Mg-Rh-Pt compound Mg3RhPt2 (space group P-3m1, No. 164) by HSE06 (remark: doubtful: it includes the strain energy of another functional's geometry) → ΔE_f -0.90 eV per atom
lead manganese iodide PbMn2I6 (space group C2/m, No. 12), two-dimensional structure, 1 layer by SevenNet-l3i5+D3(BJ) (machine-learned potential) → ΔE_f -0.75 eV per atom
Ta-Pt compound Ta2Pt (space group I4/mcm, No. 140) by LDA (remark: doubtful: it includes the strain energy of another functional's geometry) → ΔE_f -0.40 eV per atom
SnGe3STe3 (space group Pm, No. 6) by PBEsol → ΔE_f -0.16 eV per atom
Ir5RhCo10 (space group C222) by r2SCAN → ΔE_f 0.02 eV per atom
Hg-Sn-Bi compound HgSnBi2 (space group R-3m, No. 166) by PET-OMat-S (machine-learned potential) (remark: doubtful: it relaxed to a cell whose proportions differ from the given one's by over 8%) → ΔE_f 0.10 eV per atom
chalcopyrite CuInS2 by HSE06 → ΔE_f -0.64 eV per atom; vs observed: formation enthalpy = -221.7 kJ/mol
magnesium tantalum nitride MgTaN2 (space group I41/amd, No. 141) by r2SCAN → ΔE_f -1.29 eV per atom
ZnGaNS (space group Pmc21, No. 26) by PBEsol+D3(BJ) (remark: doubtful: it includes the strain energy of another functional's geometry) → ΔE_f -0.55 eV per atom
Ga2GeO5 (space group Pnnm, No. 58) by MS-B86bl (remark: doubtful: it includes the strain energy of another functional's geometry) → ΔE_f -1.68 eV per atom
GeSbSe (space group C2/m, No. 12) by r2SCAN+D3(BJ) → ΔE_f -0.09 eV per atom
SrScAgSeTe2 (space group Cmcm, No. 63) by LDA (remark: doubtful: it includes the strain energy of another functional's geometry) → ΔE_f -1.20 eV per atom
Cs3Tl2GaO6 (space group C2/m) by SevenNet-0 (machine-learned potential) → ΔE_f -1.08 eV per atom
Ru-Ni-Cu-Al compound Ru6NiCu2Al5 (space group P4mm, No. 99) by LDA → ΔE_f -0.34 eV per atom
CsRb2K2LiBi2 (space group R-3m, No. 166) by mBEEF → ΔE_f -0.44 eV per atom
Au-In compound Au2In3 (space group P-3m1, No. 164) by r2SCAN → ΔE_f -0.23 eV per atom
indium gallium telluride InGa2Te3 (space group Cm, No. 8), two-dimensional structure, 1 layer by r2SCAN+rVV10 → ΔE_f -0.35 eV per atom
Mg-Pd-Zn compound MgPd5Zn2 (space group I4/mmm, No. 139) by HSE06 (remark: doubtful: it includes the strain energy of another functional's geometry) → ΔE_f -0.72 eV per atom
Ni10As2TeSe3 (space group Amm2, No. 38) by r2SCAN+D3(BJ) → ΔE_f -0.26 eV per atom
Hf4NbMoN6 (space group Amm2) by r2SCAN → ΔE_f -1.53 eV per atom
Ni2BiSbAsP (space group P21, No. 4) by HSE06 (remark: doubtful: it includes the strain energy of another functional's geometry) → ΔE_f -0.18 eV per atom
Th2NBiO (space group I-4m2, No. 119) by r2SCAN (remark: doubtful: it includes the strain energy of another functional's geometry) → ΔE_f -2.41 eV per atom
Hf-Pd-Cu compound HfPdCu (space group P4/mmm, No. 123) by vdW-DF-C09 (remark: doubtful: it includes the strain energy of another functional's geometry) → ΔE_f -0.52 eV per atom
Mg2Cu3Ga (space group P63/mmc) by PET-OMat-S (machine-learned potential) → ΔE_f -0.23 eV per atom
HgZnSeTe (space group Pmn21, No. 31) by PBEsol → ΔE_f -0.34 eV per atom
BaAlSiF (space group P4/nmm, No. 129) by LDA (remark: doubtful: it includes the strain energy of another functional's geometry) → ΔE_f -1.77 eV per atom
Sr3Zn6Ga3PbGe2 (space group Fmm2, No. 42) by r2SCAN → ΔE_f -0.41 eV per atom
TaNi3 (space group P63/mmc) by r2SCAN+rVV10 → ΔE_f -0.33 eV per atom
magnesium titanium nitride MgTi5N6 (space group C2/m, No. 12) by SevenNet-0 (machine-learned potential) → ΔE_f -1.65 eV per atom
titanium gallium carbide Ti6GaC (space group R-3, No. 148) by vdW-DF2 (remark: doubtful: it includes the strain energy of another functional's geometry) → ΔE_f -0.27 eV per atom
AuCu (space group R-3m) by MACE-MPA-0 (machine-learned potential) → ΔE_f 0.02 eV per atom; vs observed: AuCu (phase not stated): formation enthalpy = -4.46 kcal/mol (298.15 K)
Cd3Zn2HgO6 (space group C2/m) by TM (remark: doubtful: it includes the strain energy of another functional's geometry) → ΔE_f -1.06 eV per atom